Computed values

formula	symmetry	system	functional	remark	volume per atom [Å^3/atom]	lab value
TaMoN2	P-3m1	-1.6% biaxial strain in the (10-10) plane	BLYP	-	10.7	-
Na3As-type K<sub>3</sub>As	-	-	DFT (LDA)	-	34.0	volume = 36.99 Å³/atom (diffraction)
cubic CsPbF<sub>3</sub>	Pm-3m, #221	-1.5% (001) biaxial strain	PBE+D3	-	22.7	unstrained CsPbF3 (Pm-3m): volume = 21.77 Å³/atom (diffraction)
Ge1 Si2	Imma, #74	at 3 GPa	PET-OMAD-S (machine-learned potential)	-	20.1	-
Au1 Ba2 S4 Sb1	Pmmm, #47	-	PET-OMAD-S (machine-learned potential)	-	28.0	-
Bi4 S1 Se2 Te3	Pm, #6	-	PET-MAD-S 1.6+D3(BJ) (machine-learned potential)	-	31.3	-
rhombohedral Sb	-	initially R-3m	PBE+D3(BJ)	-	29.7	volume = 30.20 Å³/atom (diffraction)
ordered Sc<sub>0.75</sub>In<sub>0.25</sub>N	R-3m, #166	at 10 GPa	DFT (PBEsol)	-	11.0	-
Cu	Fm-3m, #225	at 6 GPa	MACE-MPA-0 (machine-learned potential)	-	11.6	Cu (Fm-3m) at ambient pressure: volume = 11.79 Å³/atom (293 K, diffraction)
MoReS2Se2	P-6m2	-	PBE+D3(BJ)	-	18.7	-
F6 In1 Li1 Tl2	Fm-3m, #225	-1% strain applied along the [001] axis	vdW-DF2	-	16.2	-
ordered Hf<sub>0.5</sub>Ti<sub>0.5</sub>N	P4/mmm, #123	+1.6% strain applied along the [110] axis	DFT (PBEsol)	-	10.6	-
Cl3 Co1 Cs1	R-3m, #166	-	DFT (PBEsol)	not the ground state	24.7	Cl3 Co1 Cs1 (P63/mmc): volume = 27.09 Å³/atom (diffraction)
Eu1 Li12 Zn1	Fm-3c, #226	-	PBE+U	-	22.0	-
Au1 H2 Na1 O2	Pm, #6	at 8 GPa	DFT (PBEsol)	-	9.4	-
BaCaTi2O6	P4/mmm	-	DFT (r2SCAN)	-	12.1	-